Calculated properties

According to HSEsol, Zn2MoO4(SeO3) (space group P21) has a volume of 13.7 Å³ per atom. In the lab, it shows a volume of 13.87 Å³/atom (293 K, diffraction).
At the B3LYP level, monoclinic K3Cr2P3S12 (space group P21/c) (remark: it relaxed far from the starting structure) shows a volume of 30.5 Å³ per atom. Experiment gives it a volume of 26.15 Å³/atom (diffraction).
At the optB88-vdW level, alpha-tungsten carbide shows a volume of 10.6 Å³ per atom. In experiments on it, the volume is 10.38 Å³/atom (diffraction).
At the r2SCAN+D4 level, Th3P4-type Nd3Te4 shows a volume of 30.8 Å³ per atom. Measurements on it find a volume of 29.95 Å³/atom (diffraction).
At the revPBE level, antifluorite Li2S (space group Fm-3m) shows a volume of 16.1 Å³ per atom. Experimentally, it has a volume of 15.62 Å³/atom (diffraction).
According to optB88-vdW, orthorhombic Na3VB6O13 (space group P212121) has a volume of 10.6 Å³ per atom. Experiment gives it a volume of 10.77 Å³/atom (273 K, diffraction).
At the r2SCAN0 level, beta-silver molybdate shows a volume of 14.4 Å³ per atom. In the lab, it shows a volume of 14.45 Å³/atom (298 K, diffraction).
At the AM05 level, orthorhombic cesium gadolinium mercury selenide (CsGdHgSe3) (space group Cmcm) shows a volume of 31.9 Å³ per atom. When it is measured, the volume is 31.44 Å³/atom (153 K, diffraction).
At the rVV10 level, YCu (space group Pm-3m) shows a volume of 21.2 Å³ per atom.
At the BLYP level, tetragonal thorium oxysulfide (ThOS) (space group P4/nmm) shows a volume of 18.7 Å³ per atom. Measurements on it find a volume of 17.66 Å³/atom (diffraction).
At the PBEsol level, rhombohedral cobalt titanate (CoTiO3) (space group R-3) shows a volume of 9.9 Å³ per atom. In the lab, it shows a volume of 10.27 Å³/atom (diffraction).
According to AM05, 2H-tungsten diselenide (remark: it relaxed far from the starting structure) has a volume of 31.6 Å³ per atom. Experimentally, it has a volume of 20.26 Å³/atom (diffraction).
According to PET-OMATPES (a learned potential that was trained on r2SCAN), at its own relaxed structure and not DFT's, cotunnite-type stannous chloride has a volume of 27.7 Å³ per atom. Experiment gives SnCl2 (Pnma) a volume of 26.49 Å³/atom (diffraction).
According to r²SCAN, hexagonal Y-Ga compound YGa2 (space group P6/mmm) has a volume of 20.8 Å³ per atom. When it is measured, the volume is 21.10 Å³/atom (diffraction).
According to PBE0, alpha-Mg3Bi2 (space group P-3m1) has a volume of 27.8 Å³ per atom.
At the r2SCAN0 level, orthorhombic mercuric chloride (HgCl2) (space group Pnma) shows a volume of 28.3 Å³ per atom. Experiment gives it a volume of 27.37 Å³/atom (diffraction).
According to rev-vdW-DF2, hcp Ho (space group P63/mmc) has a volume of 30.1 Å³ per atom. In experiments on it, the volume is 31.12 Å³/atom (diffraction).
According to HSE06+D3, Na3Si17 (space group Fd-3m) has a volume of 19.2 Å³ per atom.
According to LAK, marcasite-type ruthenium diantimonide has a volume of 22.7 Å³ per atom. In experiments on it, the volume is 21.05 Å³/atom (diffraction).
At the MS2 level, orthorhombic NaIn(TeO3)2 (space group Pbca) shows a volume of 14.9 Å³ per atom. When NaIn(TeO3)2 (Pbca) is measured, the volume is 14.96 Å³/atom (298 K, diffraction).
At the HSE06 level, Eu3In2P4 (space group Pnnm) shows a volume of 26.1 Å³ per atom. In experiments on it, the volume is 25.59 Å³/atom (90 K, diffraction).
At the LDA level, Rh2VSn (space group I4/mmm) shows a volume of 14.4 Å³ per atom. Measurements on it find a volume of 15.04 Å³/atom (diffraction).
According to rev-vdW-DF2, orthorhombic zirconium tin sulfide (ZrSnS3) (space group Pnma) has a volume of 23.8 Å³ per atom. Measurements on ZrSnS3 (Pnma) find a volume of 23.63 Å³/atom (295 K, diffraction).
According to BLYP, cubic dysprosium oxide (Dy2O3) (space group Ia-3) has a volume of 15.7 Å³ per atom. In the lab, it shows a volume of 15.01 Å³/atom (diffraction).